DFT results

HISS+SOC predicts that FrK$_3$F$_4$ (space group No. 65) has an atomic volume of 21.7 A^3/atom.

PET-OMat-S (machine-learned potential) gives MgMoCu$_2$ (space group No. 123) an atomic volume of 14.3 A^3/atom.

r2SCAN gives Ca$_2$MgBiAs (space group No. 36) an atomic volume of 27.8 A^3/atom.

PBEsol gives Hf$_2$ZrTiO$_8$ (space group No. 121) an atomic volume of 10.7 A^3/atom.

r2SCAN predicts that CoPt$_3$O$_6$ (space group No. 65) (at 8 GPa) (remark: not the ground state) has a min. optical phonon freq. at Γ (imag. as negative) of 121.5 cm^-1.

LDA predicts that PbS$_2$ (space group No. 186) (remark: doubtful: it relaxed to a cell whose proportions differ from the given one's by over 8%) has an atomic volume of 22.4 A^3/atom.

PET-OMat-S (machine-learned potential) gives ceria (CeO$_2$) (uniaxial [110] strain of +0.8%) an E$_{strain}$ of 0.411 meV/atom and a uniaxial stress (tension positive) of 1.205 GPa.

r2SCAN predicts that Na$_2$LiIrBr$_6$ (space group No. 164) has an orientationally averaged effective hole mass (harmonic average) of 2.126 mₑ.

PET-MAD-S 1.6+D3(BJ) (machine-learned potential) predicts that Cd$_4$MgTe$_5$ (space group No. 160) (remark: without LO-TO splitting) has a highest optical phonon frequency at Γ of 279 cm^-1.

r2SCAN gives HfNiGe (space group No. 186) a N(E) within ~0.2 eV of E$_F$ of 0.227 states/eV per atom, an orientationally averaged unscreened plasma frequency of 1.729 eV, a Drude plasma frequency for light polarized in the basal plane of 1.937 eV, a Drude plasma energy ħω_p along the c axis of 1.211 eV, a bulk resistivity × MFP, directional mean of 60.19 10⁻¹⁶ Ω m² and a bulk resistivity × MFP, basal plane of 55.50 10⁻¹⁶ Ω m².

HSE06 predicts that BaLiSn (space group No. 194) has a min. optical phonon freq. at Γ (imag. as negative) of -28.05 cm^-1.

rev-vdW-DF2 predicts that Cs$_3$Ag$_2$I (space group No. 123) has a C$_{33}$ of 18.52 GPa, a C$_{44}$ of 7.36 GPa, a Poisson's ratio from the Hill-averaged bulk and shear moduli of 0.216, a longitudinal sound velocity v$_l$ (polycrystalline) of 2.114 km s⁻¹, a v$_t$ (polycrystal) of 1.272 km s⁻¹ and a Debye temperature (elastic) of 116.8 K.

HSE06+D3(BJ) predicts that HfZrSe$_3$Te (space group No. 156) (uniaxial [1-100] strain of -2.25%) has a min. optical phonon freq. at Γ (imag. as negative) of 29.77 cm^-1.

HSE06+D3 gives hcp Ar (space group P63/mmc) (at 8 GPa) a length of lattice vector a of 3.221 angstrom, a unit-cell parameter c of 5.261 angstrom, a volumetric mass density of 2.807 g/cc, a mean NN distance of 3.221 angstrom, a shortest Ar–neighbor distance in the first coordination shell of 3.221 angstrom and a longest Ar–neighbour distance in the first coordination sphere of 3.221 angstrom. Experimentally, Ar (fcc, Fm-3m) at ambient pressure has a density of 1.77 g/cm³. Experimentally, Ar (β, hP2, P63/mmc) at ambient pressure has a = 3.76, c = 6.141 Å (below 83.8 K).

rev-vdW-DF2 predicts that Pt$_2$IrAg (space group No. 47) has an atomic volume of 15.5 A^3/atom.

MACE-MPA-0+D3(BJ) (machine-learned potential) predicts that Ba$_2$TeBr$_2$ (space group No. 166) has a maximum phonon frequency at Γ (simulation cell) of 127.4 cm^-1.

HSE06 gives Cu$_2$HgSnSeSTe$_2$ (space group No. 1) a heat of formation of -0.32 eV/atom.

rVV10 gives Cd2Al2Se5 (space group P-3m1) a C$_{44}$ of 12.50 GPa and a Poisson's ratio from the Hill-averaged bulk and shear moduli of 0.312.

r²SCAN+D3(BJ) predicts that AgAuS (space group No. 11) (biaxially strained by -2% in the (100) plane) has a theoretical direct band gap of 0.511 eV.

PET-MAD-S 1.6 (machine-learned potential) gives YRhC2 (space group Amm2) (-1% uniaxial strain along [010]) a min. optical phonon freq. at Γ (imag. as negative) of 168.0 cm^-1.

PBEsol predicts that DyTi$_2$Co$_2$ (space group No. 139) (uniaxial [100] strain of -1.5%) has a N(E) within ~0.2 eV of E$_F$ of 2.390 states/eV per atom, a spin polarisation of the electronic states near the Fermi level of -63.55 %, a largest local spin magnetic moment μ$_{spin}$ of 4.779 μ_B and an E$_{strain}$ of 1.599 meV/atom.

PBEsol gives Ga2Al3P3Bi2 (space group Imm2) a min. optical phonon freq. at Γ (imag. as negative) of 34.73 cm^-1, a mean κ$_{lat}$ (T = 300 K) of 11.05 W/(m K) and an average lattice thermal conductivity of the isotopically pure crystal at 300 K of 11.10 W/(m K).

r2SCAN predicts that MgBePb$_2$P$_4$ (space group No. 82) has an atomic volume of 23.5 A^3/atom.

r²SCAN0 gives SnGe$_3$Si$_6$ (space group No. 160) (biaxially strained by -1.2% in the (0001) plane) an atomic volume of 21.5 A^3/atom.

r2SCAN gives stannite Ag$_2$ZnSnTe$_4$ a min. optical phonon freq. at Γ (imag. as negative) of 33.84 cm^-1, a mean κ$_{lat}$ (T = 300 K) of 1.885 W/(m K), a κ$_{ph}$(300 K) perpendicular to the c axis of 2.030 W/(m K), a lattice thermal conductivity parallel to c (300 K) of 1.593 W/(m K) and an average lattice thermal conductivity of the isotopically pure crystal at 300 K of 1.896 W/(m K).

MACE-MPA-0 (machine-learned potential) gives NbAu$_2$ (space group No. 139) an atomic volume of 17.9 A^3/atom. In the lab, NbAu2 (P6/mmm) shows a volume of 16.89 Å³/atom (diffraction).

PBEsol gives YBi$_2$O$_4$Br (space group No. 123) an atomic volume of 17.0 A^3/atom. Experimentally, YBi2O4Br (P4/mmm) has a volume of 17.10 Å³/atom (diffraction).

r²SCAN+rVV10 gives Y$_4$Si$_3$GeO$_{14}$ (space group No. 6) an atomic volume of 12.9 A^3/atom.

PBEsol gives Sn$_5$S$_2$Se$_2$Te (space group No. 160) (biaxially strained by +1.2% in the (10-10) plane) an E$_{strain}$ of 1.963 meV/atom and an average of the two in-plane principal stresses (tension taken as positive) of 0.980 GPa.

PBEsol predicts that 2H delafossite AuAlO$_2$ has a maximum phonon frequency at Γ (simulation cell) of 772.6 cm^-1.

PBEsol gives In$_3$AlP$_2$As$_2$ (space group No. 156) (uniaxial [1-100] strain of -1.5%) an E$_{strain}$ of 1.517 meV/atom and a uniaxial stress (tension positive) of -1.267 GPa.

r2SCAN predicts that TiSi$_3$Ge$_4$ (space group No. 6) has a heat of formation of 0.16 eV/atom.